DFT results

DFT-LDA run on V2MoCrN4 (space group #187), constrained to the Ta2MoCrN4 lattice finished: DOS near EF (about ±0.2 eV) = 0.587 states/eV per atom
HSE06 hybrid DFT run on SrZrP2O8 (space group P-3m1) finished: density = 3.607 g/cm^3, avg. NN distance rNN = 1.670 Å, length of lattice vector a = 5.236 Å, c = 7.150 Å, avg. NN distance at the Zr site (6 neighbors) = 2.060 Å
r2SCANh run on N (elemental nitrogen) (space group #71) finished: computed band gap = 9.0 eV; vs experiment: N2 (Pa-3): optical gap 8.5 eV (film, 6 K, VUV absorption)
r2SCAN meta-GGA run on TiCoFe4 (space group #216) (remark: doubtful) finished: enthalpy of formation = 0.0 eV per atom